First-principles data

| Compound | Symmetry | Case | experiment | Functional | Remark | Result |
|---|---|---|---|---|---|---|
| SnPt$_{2}$HfCa | I-4m2 | - | - | DFT-HSE06 | without LO-TO splitting | highest-frequency Γ mode without LO–TO splitting 188 cm-1 |
| RhAlF$_{6}$ | R-3 | - | - | r²SCAN0 | - | calculated smallest direct gap 5.769 eV |
| SiCO$_{4}$ | C222$_{1}$ | - | - | TM | - | formation energy per atom -1.85 eV atom⁻¹ |
| Ca3NSb | Pm-3m | at 3 GPa | Ca3NSb (Pm-3m) at ambient pressure: volume 22.87 Å³/atom (diffraction) | PET-OMAD-S+D3(BJ) (machine-learned potential) | - | average volume per atom 20.3 Å³/atom |